First-principles data

The (010) facet of Sr2PbO4-type cadmium stannate (film 14.9 angstroms in thickness) was studied in GGA-PBE, where its electron affinity (EA) equals 5.3 eV.

Within LDA, an isolated sheet of Na2ReI6 (sodium rhenium iodide) [R-3, rhombohedral] (layer number N = 1) (remark: doubtful: it includes the strain energy of another functional's geometry) is found to have a heat of formation of -0.8 eV atom⁻¹.

The (11-20) surface of Bh CoPt [P-6m2] (8.0 Å film) was studied in LDA (remark: doubtful: it includes the strain energy of another functional's geometry), where its surface energy per unit area equals 2.6 J m⁻².

Within LDA, spinel CdRh2O4 is found to have an atomic volume of 12 Å3/atom.

Al3GaAs3Sb [Pm] was studied in PET-MAD-S 1.6 (machine-learned potential), where its longitudinal wave velocity of the polycrystalline aggregate equals 5.133 km s⁻¹, its polycrystalline transverse sound velocity equals 2.946 km s⁻¹ and its θ_D from elastic constants equals 335.8 K.

Within GGA-PBEsol, a neutral Al-on-Te antisite in AgAlSeTe [I212121] (32-atom cell) is found to have an average outward displacement of the defect's nearest neighbors of -0.059 Å and a maximum host-atom displacement of 0.216 Å.

Cd2HgSTe2 [Imm2, orthorhombic] was studied in PBEsol+D3(BJ) (remark: doubtful: the gap is so narrow that the bands may be crossed or inverted), where its theoretical band gap equals 0.0 eV.

The (100) facet of lithium metagermanate (Li2GeO3) [Cmc21, orthorhombic] (film 9.6 angstroms in thickness) was studied in HSE06@PBE, where its theoretical band gap equals 5.6 eV. As measured, bulk Li2GeO3 (Cmc21) has an optical gap of 6.0 eV.

The (110) facet of rock salt tin telluride (film 9.1 angstroms in thickness) was studied in LDA (remark: doubtful: it includes the strain energy of another functional's geometry), where its surface energy per unit area equals 0.4 J m⁻².

Within GGA-PBE, Mg3SbBi [P3m1, trigonal] (-0.8% biaxial strain in the (0001) plane) is found to have a theoretical maximum gap around the Fermi energy of 0.242 eV and a theoretical gap between the highest occupied and lowest unoccupied levels of 0.242 eV.

Within PBE+D3(BJ), a substitutional iodine impurity at the tellurium site (I_{Te}) (site 2 of 3) in ordered WSe1.25Te0.75 [P3m1, trigonal] (substitution level 1/9) (remark: doubtful) is found to have a total magnetization of the cell of 0.241 Bohr magnetons and a largest on-site spin moment of 0.040 Bohr magnetons.

The (100) facet of Mg2Cu2SnSb (magnesium copper tin antimonide) [Pmn21, orthorhombic] (film 4.3 angstroms in thickness) was studied in r²SCAN, where its density of states within about 0.2 eV of the Fermi energy equals 0.346 states/eV per atom.